Crystal; Space group; Case; Functional; Remark; Result; lab value
GaNbO₄; #12; biaxial ε_∥ = +3%, (010) plane; r²SCAN+rVV10; -; "strain energy 19.94 meV atom⁻¹; mean in-plane stress σ_∥ (positive = tensile) 7.978 GPa"; -
antifluorite Li₂O; -; +3% [001] uniaxial strain; r2SCAN meta-GGA; -; atomic volume 8.2 A^3/atom; unstrained Li2O (Fm-3m): volume = 8.19 Å³/atom (diffraction)
BeCuAgSiS4; I-4; -; PBEsol+D3; doubtful: it includes the strain energy of another functional's geometry; formation energy referenced to the I-42m phases of BeCu₂SiS₄ and BeAg₂SiS₄ -9.867 meV atom⁻¹; -
Ca₂Zn₃Se₅; #160; -; r2SCAN meta-GGA; -; electron effective mass m* 0.18 m_e; -
ordered FrCs₀.₅K₁.₅I₃; #12; -; r2SCAN meta-GGA; without LO-TO splitting; top zone-centre optical mode 105 cm-1; -
Sr₄BiAs; #63; -; r²SCAN+SOC; -; E_f -0.96 eV per atom; -
ordered PrCuGe₀.₅Sn₀.₅; #187; -; DFT (PBEsol); -; computed band gap 0.00 eV; -
ordered Sc₀.₂₅Ga₀.₂₅Al₀.₅N; #156; under 6 GPa; PET-OMat-S (machine-learned potential); -; "mean phonon thermal conductivity κ_ph at a temperature of 300 K 69.42 W m⁻¹ K⁻¹; κ_L (⊥ c, 300 K) 88.56 W m⁻¹ K⁻¹; lattice thermal conductivity κ_L along c at room temperature 31.14 W m⁻¹ K⁻¹; average lattice thermal conductivity of the isotopically pure crystal at room temperature 71.11 W m⁻¹ K⁻¹"; -
ordered Mg₀.₇₅Zn₀.₂₅O; #156; biaxial ε_∥ = +0.75%, (0001) plane; DFT (PBEsol); without LO-TO splitting; top zone-centre optical mode 633 cm-1; -
Y₆BiO₁₂; #148; -1.6% [0001] uniaxial strain; HSE06 hybrid DFT; -; atomic volume 13.7 A^3/atom; -
Na₂Ga₂OSe₃; #5; -1% [010] uniaxial strain; DFT (PBEsol); without LO-TO splitting; top zone-centre optical mode 601 cm-1; -
Co₃NCl₂I; #6; -; rVV10; doubtful; largest local magnetic moment (spin contribution) 1.607 μ_B; -
ZrTi₅C₆; #164; -; HSE06 hybrid DFT; -; N(E) within ~0.4 eV of E_F 0.105 states/eV per atom; -
TaO₂; #164; -; rVV10; -; lowest zone-centre optic mode frequency (negative when imaginary) 304.7 cm-1; -
Ba₂ZnCu; #123; lattice fixed to that of Ba₂AuCu; HSE06 hybrid DFT; doubtful; ⟨v_F⟩ 4.350 10⁵ m/s; -
MgHgZn2S4; R3m; -; r²SCAN-L; -; electron effective mass m* 0.18 m_e; -
NbFe₂In; #225; -; r2SCAN meta-GGA; -; computed minimum direct energy gap 0.302 eV; -
Ag₂NiGeS₄; #82; -; PET-OMat-S (machine-learned potential); -; B_0 60 GPa; -
Li₂YRhO₄; #10; -; SevenNet-l3i5 (machine-learned potential); without LO-TO splitting; top zone-centre optical mode 515 cm-1; -
Ga₂AlBSb₄; #156; -; r2SCAN meta-GGA; -; N(E) within ~0.2 eV of E_F 0.032 states/eV per atom; -
CdIn₂GeSbAs₃; #8; -; HSE06 hybrid DFT; -; computed minimum direct energy gap 0.282 eV; -
CdZn₃Hg₂S₅Se; #8; -; r2SCAN meta-GGA; -; computed band gap 0.84 eV; -
Ag₂PbSeTe₂; #36; -; mBEEF; -; N(E) within ~0.4 eV of E_F 0.479 states/eV per atom; -
RbK₂LaBr₆; #146; (0001)-plane biaxial strain: +1%, cell clamped out of plane; r2SCAN meta-GGA; without LO-TO splitting; top zone-centre optical mode 156 cm-1; -
ZrSn3S7Se; P3m1; -; PET-MAD-S 1.6+D3(BJ) (machine-learned potential); -; "arithmetic mean of the Voigt and Reuss shear moduli 22.68 GPa; aggregate Young's modulus Y (VRH) 57.01 GPa; C11 129.0 GPa; C12 39.24 GPa; C13 12.48 GPa; C33 37.63 GPa"; -
K₂GaH₅; #123; -; vdW-DF3-opt1; -; lowest zone-centre optic mode frequency (negative when imaginary) 90.04 cm-1; -
YAgAu₂; #139; -; BEEF-vdW; -; E_f -0.61 eV per atom; -
Li₃BaSr₂P₃; #155; -; DFT (PBEsol); -; B_0 44 GPa; -
ZrNb2Al; P4/mmm; -; r2SCAN meta-GGA; -; E_f -0.12 eV per atom; -
Sn5SSe3Te; I4mm; -; HISS; -; atomic volume 28.2 A^3/atom; -
RuAl3; P-3m1; -; r2SCAN meta-GGA; -; computed band gap 0.00 eV; -
IrNiSi₂; #25; -; vdW-DF2; -; "N(E) within ~0.2 eV of E_F 0.332 states/eV per atom; ⟨v_F⟩ 4.992 10⁵ m/s; polarization-averaged intraband plasma energy 4.523 eV; ⟨ρλ⟩ (orientational average) 15.31 10⁻¹⁶ Ω m²"; -